Crystal, Space group, System, Theory, Computed band gap [eV], observed
tungsten disulphide (WS2), P63/mmc, (0001) plane strained biaxially by -2%, rSCAN, 1.02, "WS2 (layered van der Waals crystal, P63/mmc): band gap = 1.4 eV (300 K, ionic liquid-gated ambipolar transistor transfer curves)"
RbKCa2F6, Fm-3m, -, HSE06@PBE, 8.39, -
Nb3TaO8, C222, -, r2SCAN meta-GGA, 0.00, -
Si3GeN4SeO, P1, -0.75% biaxial strain in the (100) plane, PBE0@PBE, 5.69, -
HgSnSe3, P3m1, -, DFT-LDA, 0.00, -
KAuS, Cmcm, "[001] axis strained by -2.4%, remaining dimensions unchanged", PBEsol0, 3.28, -
TiSSe, P-6m2, "P-6m2-ordered, unlike-pair fraction 50%", PBE+D3(BJ), 0.00, -
cubic perovskite rubidium magnesium trifluoride, Pm-3m, -, HSEsol, 9.41, -
HfSnS2Se2, Pm, "+2.4% (100) biaxial strain, out-of-plane dimension fixed", HSEsol, 0.24, -
Al4TeSe2S, P3m1, under +2.25% shear between [1-100] and [11-20], GW (G0W0@PBE), 1.25, -
BaAl4, I4/mmm, at 2 GPa, PBE+SOC, 0.00, -
PbMg2SSe2, P-3m1, -, DFT-LDA, 0.98, -
Ni4B3, C2/c, (100) plane strained biaxially by +3%, RPBE, 0.00, -
La2Y2Lu2O9, P3m1, "ε_[0001] = -1.2%, uniaxial", WC, 3.48, -
KO3Br, R3m, -, GW (G0W0@PBEsol), 6.60, -
TlBiO3, Pbcm, -, DFT (PBEsol), 0.00, -
In2GaAlO6, P-6m2, "ε_[0001] = +1.5%, uniaxial", HSE06@PBE, 3.40, -
MgZnSn4O10, Amm2, -, HSE06@PBE, 3.14, -
InAlN2, P3m1, (11-20) plane strained biaxially by -1%, GLLB-SC, 2.10, "Al0.5In0.5N (alloy, wurtzite, P63mc): optical gap = 2.56 eV (film, sputtered on sapphire, degenerate n-type 10^20-10^21 cm-3, Burstein-Moss shifted)"
Li2AgF3, C2/m, -, HSE06@PBE, 4.01, -
InAlSb2, Pmm2, -, PBEsol+D3, 0.00, -
HfGe2Si3N8, Pm, -, DFT (PBEsol), 2.63, -
HgAgBrI, P3m1, at 6 GPa, DFT-LDA, 0.00, -
Ti2TaRh6Pt3, Pmm2, -, AM05, 0.00, -
IrPtSi2, P21/m, (001) plane strained biaxially by -2.4%, r2SCAN meta-GGA, 0.00, -
RbLuSeTe, Pmm2, -, HSE06@PBE, 2.35, -
In3AlP2As2, Cm, +3% biaxial strain in the (100) plane, HSE06@PBE, 0.92, -
greenockite (cadmium(II) sulfide), -, (0001) plane strained biaxially by +2%, DFT (PBE), 1.04, unstrained CdS (P63mc): band gap = 2.58 eV (at 1.3 K)
sodium hexafluorogallate (Na3GaF6), Fm-3m, -, HSE06 hybrid DFT, 7.85, -
germanium monoselenide (GeSe), -, "two-dimensional structure, uniaxial ΔL/L0 = +2% along the in-plane direction orthogonal to a shortest lattice vector", HSE06 hybrid DFT, 1.25, -
In4CN3, Pm-3m, constrained to the Zr4CN3 lattice, TPSS, 0.00, -
WSSe, -, "sheet, -1% biaxial strain in its plane", HSE06@PBE, 2.26, -